Formula & Symmetry & experiment & Theory & Remark & Energy of formation [eV per atom] \\
\hline
Cs5P5Se12 & P-4 & - & DFT (LDA) & - & -0.62 \\
monoclinic MoO2 & - & formation enthalpy -588.9 kJ/mol (298 K) & r²SCAN+rVV10 & - & -2.16 \\
K2Cd(CN)4 & Fd-3m & - & HSEsol & - & -0.02 \\
antifluorite Mg2Ge & Fm-3m & formation enthalpy -103 kJ/mol (least negative of the published measurements) & vdW-DF3-opt2 & - & -0.30 \\
OsSe2 & Pa-3 & formation enthalpy -120.1 kJ/mol, or -0.4149 eV/atom (298.15 K) & r²SCAN0 & - & -0.43 \\
rock-salt NbC & Fm-3m & formation enthalpy -0.731 eV/atom (cubic face-centered) & LAK & - & -0.56 \\
Y5Pb3 & P6_3/mcm & formation enthalpy -518.4 kJ/mol (high-temperature direct synthesis calorimetry) & DFT-r2SCAN & - & -0.75 \\
Fe2P-type Pt2Ge & P-62m & - & revTPSS & - & -0.40 \\
columbite CaNb2O6 & - & formation enthalpy -2675.2 kJ/mol (298 K) & LAK & - & -3.20 \\
C15 HoPt2 & - & - & HSE06+D3 & - & -1.25 \\
cyanospinel K2Hg(CN)4 & - & formation enthalpy -32.2 kJ/mol & HSE06+D3 & - & 0.04 \\
BeAl6O10 & P2_1/c & BeAl6O10 (phase not stated): formation enthalpy -5619.1 kJ/mol (298 K) & B3LYP & - & -3.35 \\
ScCu2 & I4/mmm & - & revTPSS & - & -0.22 \\
PrRu4P12 & Im-3 & - & RPBE & - & -0.62 \\
YbTe & Fm-3m & - & B3LYP & - & -1.82 \\
Pb3BiV3O12 & Cc & - & PBE+U & - & -2.09 \\
K2FeGe3Se8 & P2_1 & - & BLYP & it relaxed far from the starting structure & -0.57 \\
Pd(IO3)2 & Pbca & - & vdW-DF3-opt2 & - & -0.41 \\
Ba3Bi2TeO9 & P-3c1 & - & B3LYP & - & -1.98 \\
LaVI5O16 & P2_1/c & - & BLYP & - & -0.90 \\
MnSiO3 clinopyroxene & - & MnSiO3 (rhodonite, P-1): formation enthalpy -1320.9 kJ/mol (298.15 K) & vdW-DF-cx & - & -2.27 \\
B2 ScRh & Pm-3m & formation enthalpy -189 kJ/mol & DFT-HSE06 & - & -1.21 \\
In2BP3O12 & P63/m & - & revTPSS & - & -2.11 \\
alpha-Na2B4O7 & P-1 & formation enthalpy -3284.9 kJ/mol (triclinic, 298 K) & optB86b-vdW & - & -2.46 \\
orthorhombic CrB & - & formation enthalpy -75.4 kJ/mol (orthorhombic) & revPBE+D3 & - & -0.61 \\
GaBr3 & P2_1/c & GaBr3 (phase not stated): formation enthalpy -386.6 kJ/mol, or -1.002 eV/atom (298 K) & rVV10 & - & -0.75 \\
sinoite (Si2ON2) & - & formation enthalpy -888 kJ/mol (powder, 298.15 K, Knudsen-cell mass spectrometry) & revPBE & - & -1.46 \\
Na2SiO3 & Cmc21 & formation enthalpy -1520 kJ/mol (298 K) & HSE06+D3 & - & -2.52 \\
Cr3Si & Pm-3n & formation enthalpy -30 kcal/mol (298 K) & DFT-PBE & - & -0.34 \\
LaV2Al20 & Fd-3m & - & PBE+D3 & - & -0.21 \\
delafossite CuAlO2 & R-3m & - & DFT-PBE & - & -2.04 \\
vacancy-ordered double perovskite Cs2TeBr6 & Fm-3m & - & r²SCAN-L & - & -1.19 \\